## Rh_4 adsorbed on F-covered α-cristobalite SiO2(101) (4.9 F/nm²)
r2SCAN+rVV10 results
remark: this method missed its lab check; reactions weren't searched for, so a lower one may exist
energy of a surface-bond-breaking form relative to the ground-state intact form: -0.47 eV

## cubic RhSi (P213), Rh_{Si} center
PBEsol + dilute-defect thermodynamics results
remark: not checked against measurements
effective defect formation energy E_f,eff from the local Arrhenius slope of concentration at 300 °C, stoichiometric compound: 1.98 eV
effective formation energy at 300 °C with 0.2 at.% excess Rh: 0.00 eV
effective formation energy at 300 °C with 0.2 at.% excess Si: 4.61 eV

## a-Ga2O3 with interstitial H, mean across samples
r2SCAN + transition-state theory results
remark: a learned potential made the glass; the activation energy is too high, to judge by measurements
activation energy of diffusion for the defect in the +1 charge state, 100–400 °C: 1.27 eV

## cubic NiSi2 (Fm-3m), O_{i} center
r2SCAN meta-GGA results
remark: the real crystal may never be dilute in its defects
relaxation volume in a 192-site supercell: 13.3 Å3
separation between the defect atom and its nearest Si neighbour: 1.67 Å
Bader net charge of the oxygen atom forming the defect: -1.66 e

## mono-H-terminated Si(100)-(2×1) (one H bonded to each dimer atom), etch step (*Si)2(*SiH)SiF + HF(g) + HF(g) → (*Si)(*SiH)SiF2 + *SiH + HF(g) (HF breaking the Si-Si back bond, with a second HF as the proton's relay), 1.18 nm² surface cell
r2SCAN+rVV10 results
d(Si–F) of the new bond in the product: 1.60 Å
d(Si–H) of the new bond in the product: 1.49 Å

## HfO2, recoil event initiated on the oxygen sublattice, monoclinic baddeleyite structure, axes a < b < c, β = 99°, bonded to 3 Hf, 192-atom cell at 0 K, kicked along [-1 -0.35 0.36], 68° from pointing at a bonded neighbour, on a line that passes 0.8 Å from the Hf atom 3.5 Å ahead, one trajectory after a recoil of 35.7 eV
r2SCAN molecular dynamics results
PE at 2.71 fs, referenced to the perfect lattice: 1.42 eV
PE at 3.8 fs, referenced to the perfect lattice: 2.50 eV
PE at 5.46 fs, referenced to the perfect lattice: 4.28 eV
PE at 8.33 fs, referenced to the perfect lattice: 7.66 eV
PE at 12.68 fs, referenced to the perfect lattice: 19.66 eV
PE at 18.58 fs, referenced to the perfect lattice: 15.40 eV

## zinc-blende BP, In_{B} center
HSE06 hybrid DFT results
remark: this charge state isn't settled
nearest-neighbour In–P distance, charge state +1: 2.29 Å
Δr(In) from the lattice site, q = +1: 0.06 Å
nearest-neighbour In–P distance, charge state 0: 2.29 Å
Δr(In) from the lattice site, q = 0: 0.05 Å

## bare TiN(100), reaction acetone → C3H6O* (in which its C bonds to the surface's N), 1.16 nm² cell
r2SCAN+rVV10 results
newly formed C-N bond length in the product: 1.53 Å

## dissociative electron attachment to gas-phase SnH2Cl yielding H⁻ and SnHCl
B2GP-PLYP-D3(BJ)//ωB97X-D3(BJ) results
remark: not checked against measurements
E_th (thermochemical, 0 K): 0.96 eV

## CdCl2-type CoCl2 (R-3m)
rev-vdW-DF2 results
remark: open d shells are described poorly without a U; on a k-mesh that can miss the band edges
calculated band gap: 0.25 eV
measured: optical gap 3.35 eV (single crystal, charge-transfer absorption edge)

## cubic Ir (Fm-3m), freestanding (110) thin film (t = 1.09 nm), thickness: 8 atomic layers, adsorbate: F (ordered, top side only), coverage: 9.5 atoms/nm²
PBEsol on rescaled r2SCAN geometries results
remark: this method missed its lab check on elements' work functions
mean work function φ (upper and lower surfaces): 6.17 eV

## amorphous In-Ga-Zn oxide (In:Ga:Zn = 1:4:1), O atom (bonded to 3 Ga; 3.70 Å from the defect) at an O vacancy (charge +2; the missing O was bonded to 3 Ga; nearest metals Ga at 2.0 Å, Ga at 2.1 Å, Ga at 2.2 Å, Ga at 2.9 Å and Ga at 3.5 Å)
HSE06 on r2SCAN geometries results
remark: such values missed their lab check; a learned potential made the glass; includes a lasting rearrangement of the glass
C_Q(¹⁷O): 3.54 MHz

## amorphous In-Ga-Zn-O (In:Ga:Zn = 4:2:3), O atom (bonded to 1 In, 1 Ga and 1 Zn; 3.55 Å from the defect) at an O vacancy holding two H (charge +2; as one H on metal and a hydroxyl; the missing O was bonded to 1 In, 1 Ga and 2 Zn; nearest metals Ga at 1.8 Å, Zn at 2.1 Å, In at 2.5 Å, Zn at 2.9 Å and Zn at 3.5 Å)
r2SCAN meta-GGA results
remark: such values missed their lab check; a learned potential made the glass; the sign means little, as η is near 1
C_Q(¹⁷O): -2.95 MHz
asymmetry η_Q of the quadrupole coupling tensor: 0.97

## amorphous SiO2 containing one OH for every six silicon atoms (simulated as Si36O75H6), reaction Si-O + H2O → Si-OH + H-O of one molecule with one Si-O bond, one 1.64 Å bond screened for a low transition-state energy, first shell of attacked Si: 4 O, of leaving O: 2 Si at 120° from the bond, before the molecule is introduced
r2SCAN+rVV10 results
remark: the glass is a bond-switching model
attacked-Si Bader charge: 3.26 e
Bader charge q(O) of the leaving atom: -1.62 e

## CO adsorbed on Ru(10-15), surface cell area 1.35 nm²
rev-vdW-DF2 results
remark: a forced packing, past saturation
average adsorption energy per adsorbate at a coverage of 17.7 nm⁻² (negative if bound): -1.25 eV

## amorphous In-Zn oxide (In:Zn = 1:3), Zn atom (bonded to 3 O; to 4 O without the defect; 1.81 Å from the defect) at an O vacancy (charge 0; the missing O was bonded to 1 In and 3 Zn; nearest metals Zn at 1.8 Å, Zn at 1.8 Å, Zn at 1.8 Å, In at 2.2 Å and Zn at 3.1 Å)
HSE06 on r2SCAN geometries results
remark: such values missed their lab check; a learned potential made the glass; includes a lasting rearrangement of the glass
⁶⁷Zn quadrupole coupling C_Q (eQV_zz/h): 16.6 MHz

## the reaction Mo((CH3)3CN)2(N(CH3)2)2* + H* → Mo((CH3)3CN)2(N(CH3)2)* + HN(CH3)2* on Si-terminated tetragonal MoSi2(112)
harmonic transition-state theory on RPBE//rev-vdW-DF2 results
remark: the barrier may be far too high, as the path may not begin at the reactant's lowest pose
common logarithm of the rate constant of the forward reaction in s⁻¹ per site, at 200 °C and unit coverages: -2.3
common logarithm of the rate constant of the forward reaction in s⁻¹ per site, at 300 °C and unit coverages: 0.5
common logarithm of the rate constant of the forward reaction in s⁻¹ per site, at 400 °C and unit coverages: 2.5
log10 of the reverse rate constant in s⁻¹ at 300 °C, per site at unit coverages: -10.5

## cubic CaF2 (Fm-3m), mode I cleavage on (111), cubic fluorite phase, cleavage between two adjacent F planes spaced 1.57 Å apart
HSE06 on r2SCAN geometries results
remark: not checked against measurements
work of cleavage into two relaxed (1×1) surfaces: 0.787 J m⁻²

## beta-Si3N4, Ti_{i} center, charge +1, spin 3/2, about S6 symmetry, nucleus: Ti with 6 N at 2.43 Å, part of the defect and with the most spin
r2SCAN on HSE06 geometries results
site spin magnetisation (Voronoi-cell integration): 2.353 electrons

## free-standing wz-GaN(0001) (bulk space group P6_3mc, thickness of 6 cation layers), 2×2 in-plane cell, positive termination decorated with F⁻ and negative termination with H⁺, 3 of each per 35 Å²
r2SCAN+rVV10 results
remark: not checked against measurements
effective co-ordination number of cation layer 1, counting inwards from the face with positive bound polarisation charge: 4.2
effective co-ordination number of cation layer 2, counting inwards from the face with positive bound polarisation charge: 4.0
effective co-ordination number of cation layer 3, counting inwards from the face with positive bound polarisation charge: 4.0
effective co-ordination number of cation layer 4, counting inwards from the face with positive bound polarisation charge: 4.0
effective co-ordination number of cation layer 5, counting inwards from the face with positive bound polarisation charge: 4.0
effective co-ordination number of cation layer 6, counting inwards from the face with positive bound polarisation charge: 4.0

## cubic BN (F-43m), Ni_{i} center, defect conc. 1E20/cm3, q = +2, 2 unpaired e⁻, excl. free-carrier scattering
HSE06 (partly with r2SCAN force constants) + T-matrix and Boltzmann transport results
remark: the same calculation in r2SCAN missed its lab check on dopants that give free carriers; the defect's scattering is probably a little low; leaves out scattering by the defect's spin or reorientation
mode-averaged phonon-defect scattering rate at ν = 3 THz: 1.8 ns⁻¹
mode-averaged phonon-defect scattering rate at ν = 4 THz: 7.0 ns⁻¹
mode-averaged phonon-defect scattering rate at ν = 6 THz: 93 ns⁻¹
mode-averaged phonon-defect scattering rate at ν = 8 THz: 740 ns⁻¹
mode-averaged phonon-defect scattering rate at ν = 12 THz: 260 ns⁻¹
mode-averaged phonon-defect scattering rate at ν = 16 THz: 160 ns⁻¹

## formation of Mo(CH3C(O)CC(CH3)O)(acac)* and H* from Mo(acac)2* on Mo(110), acac: acetylacetonate
harmonic transition-state theory on RPBE//rev-vdW-DF2 results
decadic logarithm of the forward rate coefficient in s⁻¹ at 200 °C: 3.5
decadic logarithm of the forward rate coefficient in s⁻¹ at 300 °C: 5.3
decadic logarithm of the forward rate coefficient in s⁻¹ at 400 °C: 6.5
log10 of the reverse rate constant in s⁻¹ at 300 °C, per site at unit coverages: -1.7

## low-density amorphous structure of InGaZnO4 at 5.53 grams per cubic centimetre, In atom (with a share of the trapped electrons; neighbours O at 2.13, 2.18, 2.24 and 2.26 Å; nearest metal In at 2.81 Å; 3.74 Å from the defect) at interstitial H (charge -1; as a hydroxyl; nearest metals Zn at 2.3 Å, In at 2.5 Å, In at 2.6 Å, In at 3.0 Å and Ga at 3.5 Å)
r2SCAN meta-GGA results
remark: a learned potential made the glass; metals trap two of the electrons, and in HSE06 such forms are almost never as stable as charge +1; includes a lasting rearrangement of the glass
s-electron gain inside the atomic sphere vs. the same atom with no defect: 0.11

## gaseous Ru(PF3)3
PBE0-D3(BJ) results
remark: a ground state's spin is unsure
permanent dipole moment: 2.14 D
HOMO energy, E_HOMO: -6.96 eV
calculated E_gap (HOMO-LUMO): 3.70 eV
ZPE: 84.7 kJ/mol
S⦵(298 K): 530 J/(mol K)
harmonic wavenumber of the most intense infrared absorption: 848 cm^-1

## Cu(111) with adsorbed HfCl4 and no other surface species or termination layer, adsorbed as the whole molecule, 1.14 per square nanometre
rev-vdW-DF2 results
remark: the same calculation in r2SCAN+rVV10 missed its lab check
adsorbate binding energy E_b (more negative = stronger binding): -0.79 eV

## initially bare Al(111), after adsorbing 4.8 S per nm², removal of one surface atom as Al(g), 0.83 nm² cell
r2SCAN+rVV10 results
remark: not checked against measurements; an upper bound
energy cost of removal at the easiest site found, with any ligands abstracted from the surface: 4.28 eV

## amorphous In-Ga oxide (In:Ga = 1:1), O atom (neighbours Ga at 1.83 Å (which has 4 O), In at 2.14 Å (4 O), In at 2.17 Å (6 O); 2.18 Å from the defect) at an O vacancy (charge +2; the missing O was bonded to 1 In and 2 Ga; nearest metals Ga at 2.3 Å, Ga at 2.3 Å, Ga at 2.6 Å, Ga at 2.8 Å and In at 3.1 Å), 1 eV broadening, energy scale calibrated to ZnO's measured peak
r2SCAN with a full core hole results
remark: such values missed their lab check; a learned potential made the glass
leading-edge position of the O K-edge XAS at σ_abs = 0.25 Mb: 532.01 eV
E_centroid (O K-edge XAS, 528–548 eV): 538.23 eV
photon energy of the 1st of 4 absorption maxima at the oxygen K edge: 533.4 eV
O K-edge absorption peak energy (2nd of 4 peaks): 537.3 eV
E_peak (O K-edge absorption, peak 3 of 4): 539.5 eV
location of the 4th of 4 maxima in the O K-edge absorption cross-section: 543.7 eV

## the second intermediate in the aqueous cleavage of the Si-N bond of Si(OSiH3)2(NH2)-NHSiH3 (a cluster model of silicon oxynitride) by F⁻, 3 further explicit waters, etchant at 1 mol/L, associative path; at this point: adduct
ωB97M-V/SMD//B3LYP-D4 results
Si-N Wiberg bond order (bond to the leaving group): 0.79
IAO-derived charge of the silicon center: 1.83 e
IAO charge q(N) of the leaving atom: -1.18 e
Wiberg bond order of the new Si–F bond: 0.45

## orthorhombic TiOsSi (Ima2), at the r2SCAN equilibrium geometry, lattice constants ordered c < a < b
LAK results
⟨v_F⟩: 3.03 ×10⁵ m/s

## 4-layer stack of MoSi2N4 in AbBcBbA BcCaCcB AbBcBbA BcCaCcB stacking, stacking listed bottom to top, anions in uppercase
rev-vdW-DF2 results
remark: not checked against measurements
lattice constant (fixed at the monolayer value): 2.903 Å
interlayer binding energy per van der Waals gap: 22.92 meV/Å²
electrostatic potential offset between vacuum plateaus (top minus bottom): 136.0 mV
vertical electric polarisation P_2D (upwards taken as positive): 1.204 pC/m

## the first intermediate in the aqueous cleavage of the Zn-O bond of Zn(OH)(H2O)2-OZn(OH)(H2O)2 (a cluster model of an oxide of In, Ga, Zn or Sn, such as IGZO or ITO) by H2PO4⁻, 3 further explicit waters, etchant at 1 mol/L, a path on which the metal first binds the new group; at this point: with the bond whole and a new group other than water on the metal
B3LYP-D4/C-PCM results
distance between the central Zn and the leaving O: 2.021 Å

## tetragonal BaTiO3(001) film (space group P4mm) between two short-circuited RuO2-terminated SrRuO3(001) electrodes, 17 cation planes thick, ending in BaO, cubic perovskite SrRuO3 strained to fit the film, abrupt single-domain model, with Ca in place of all the outermost cations at its top interface, polarized toward the top interface
TASK on r2SCAN+rVV10 geometries results
remark: the same calculation in HSE06 missed its lab check; sensitive to spin
φ_Bn at the interface where P points from the electrode into the film: 1.32 eV
electron Schottky barrier height with polarization pointing toward the interface: 0.49 eV
φ_Bp at the interface where P points from the electrode into the film: 1.28 eV
p-type Schottky barrier with polarisation pointing towards the interface: 2.11 eV